Within DFT (PBE), trigonal Mg2SrN2 [P-3m1] (biaxial ε∥ = -3.6%, (0001) plane) is found to have a lattice constant a of 3.508 Å, a lattice constant c of 6.532 Å, a density of 3.917 g/cm³, a mean distance to the nearest neighbour of 2.229 Å, a shortest distance from N to its first shell of neighbours of 2.106 Å and a longest distance from N to its first shell of neighbours of 2.320 Å. In experiments on unstrained Mg2SrN2 (P-3m1), a = 3.622, c = 6.359 Å.
Within DFT (PBEsol), Mg2SnSiO6 [R3] is found to have a lattice constant a of 5.043 Å, a lattice constant c of 13.62 Å, a density of 4.838 g/cm³ and a mean distance to the nearest neighbour of 1.882 Å.
Within DFT (PBEsol), monoclinic NbTaCN [Pm] (biaxial ε∥ = -1%, (001) plane) is found to have a lattice constant a of 5.099 Å, a lattice constant b of 2.824 Å, a lattice constant c of 6.002 Å, a density of 11.53 g/cm³, a mean distance to the nearest neighbour of 2.210 Å and a shortest distance from Nb to its first shell of neighbours of 2.204 Å.
monoclinic dirubidium molybdate (+1% uniaxial strain parallel to [100]) was studied in DFT (PBE), where its lattice constant a equals 13.13 Å, its lattice constant b equals 6.369 Å, its lattice constant c equals 7.997 Å, its density equals 3.662 g/cm³, its mean distance to the nearest neighbour equals 2.097 Å and its shortest distance from O to its first shell of neighbours equals 1.783 Å. Experiment gives unstrained Rb2MoO4 (I, monoclinic, C2/m) a density of 3.877 g/cm³ (X-ray powder diffraction).